Calculated properties

barium aluminum silicide (Ba3Al2Si2) (Immm)
functional: DFT-r2SCAN
volume: 31.6 Å³/atom
experiment: volume = 29.86 Å³/atom (diffraction)

SiZr3O8 (Pmm2)
functional: SevenNet-0 (machine-learned potential)
formation energy: -2.99 eV/atom

NaAsF4 (Cmmm)
functional: DFT-PBEsol
calculated smallest direct gap: 3.302 eV

HfO2 (Pca21)
functional: LAK
calculated smallest direct gap: 5.335 eV
experiment: HfO2 (monoclinic, P21/c): smallest direct gap = 5.61 eV (powder, 300 K, diffuse reflectance)

PbP (P4/mmm)
functional: optB88-vdW
density of states within about 0.2 eV of the Fermi level: 0.604 states/eV per atom

strontium niobium ruthenium oxide (Sr2NbRuO6) (I4/m)
functional: DFT-PBE
calculated band gap: 0.00 eV

BAlAsBi (P3m1), lattice fixed to that of BAlAsSb
functional: PET-OMat-S (machine-learned potential)
remark: without LO-TO splitting
highest zone-center phonon: 473 cm-1

K2HF (P4/mmm), +3% biaxial strain in the (110) plane
functional: DFT-PBEsol
volume: 20.8 Å³/atom

niobium telluride (Nb3Te4) (P6_3/m)
functional: SevenNet-l3i5 (machine-learned potential)
volume: 26.5 Å³/atom
experiment: volume = 25.69 Å³/atom (diffraction)

C15 Mo2Zr, uniaxially strained by +0.8% along [110]
functional: PET-OMAD-S (machine-learned potential)
volume: 17.8 Å³/atom
experiment: unstrained Mo2Zr (Fd-3m): volume = 17.92 Å³/atom (diffraction)

AlB2-type HfB2
functional: PET-MAD-S 1.6 (machine-learned potential)
bulk modulus: 189 GPa
experiment: bulk modulus = 222 GPa

AlB2N2P (Cm), uniaxially strained by -1.5% along [001]
functional: PET-MAD-S 1.6+D3(BJ) (machine-learned potential)
volume: 12.9 Å³/atom

rutile SnO2 (P4_2/mnm), starting from the Imma phase
functional: MACE-MPA-0 (machine-learned potential)
shear modulus (Hill average): 84.55 GPa
Young's modulus (Hill average): 218.2 GPa
elastic constant C11: 218.8 GPa
elastic constant C12: 139.3 GPa
elastic constant C13: 130.1 GPa
elastic constant C33: 355.1 GPa
experiment: shear modulus = 101.8 GPa (rutile), Young's modulus = 263 GPa (298 K), C11 = 261.7 GPa (cassiterite (rutile structure), 298 K), C12 = 177.2 GPa (cassiterite (rutile structure), 298 K), C13 = 155.5 GPa (cassiterite (rutile structure), 298 K), C33 = 449.6 GPa (cassiterite (rutile structure), 298 K)

CoAuSn8 (C222)
functional: MACE-MPA-0 (machine-learned potential)
lowest optical phonon at the zone centre (negative if imaginary): 39.75 cm⁻¹

cubic K3Sb (Fm-3m), under 4 GPa pressure
functional: DFT-PBE
remark: without LO-TO splitting
highest zone-center phonon: 142 cm-1

Al3PAs2 (I-4m2)
functional: PET-OMat-S (machine-learned potential)
shear modulus (Hill average): 41.43 GPa
Young's modulus (Hill average): 104.2 GPa
elastic constant C11: 135.5 GPa
elastic constant C12: 27.56 GPa
elastic constant C13: 52.65 GPa
elastic constant C33: 109.6 GPa

tantalum niobium carbide (Ta8Nb2C5) (C2/m), uniaxially strained by +4.5% along [100]
functional: DFT-PBEsol
lattice constant a: 19.73 Å
lattice constant b: 3.107 Å
lattice constant c: 7.062 Å
density: 13.49 g/cm³
mean distance to the nearest neighbour: 2.180 Å
shortest distance from Ta to its first shell of neighbours: 2.177 Å

CdCs2Se2O6 (R-3m)
functional: DFT (LDA)
lowest optical phonon at the zone centre (negative if imaginary): 69.42 cm⁻¹
mean electronic relative permittivity: 3.549
long-wavelength refractive index (mean over directions): 1.884
birefringence (extraordinary less ordinary index): -0.151

magnesium zinc oxide (MgZnO2) (C2/m), uniaxial [010] strain of +3%, laterally clamped
functional: PBEsol+D3(BJ)
calculated band gap: 1.76 eV
experiment: Mg0.5Zn0.5O (alloy): band gap = 4.5 eV (film)

Ni-Pd compound Ni5Pd3 (I4/mmm), +0.5% biaxial strain parallel to (001)
functional: DFT-PBE
lattice constant a: 5.325 Å
lattice constant c: 7.209 Å
density: 9.956 g/cm³
mean distance to the nearest neighbour: 2.606 Å
shortest distance from Pd to its first shell of neighbours: 2.606 Å
longest distance from Pd to its first shell of neighbours: 2.662 Å

KBiO2 (R-3m)
functional: DFT (LDA)
formation energy: -1.62 eV/atom

hafnium niobium silicide (HfNb3Si4) (Pm)
functional: DFT-PBE
mean distance from the Nb site to its 7 nearest neighbours: 2.677 Å

barium manganese niobium oxide (Ba2MnNbO6) (I4/mmm)
functional: DFT-r2SCAN
magnetic moment: 0.00 μB/atom

PbSnC2 (P-4m2)
functional: DFT (LDA)
elastic constant C44: 97.95 GPa
Poisson's ratio (Hill average): 0.229
longitudinal speed of sound in a polycrystal: 4.940 km/s
transverse speed of sound in a polycrystal: 2.929 km/s
elastic Debye temperature: 375.2 K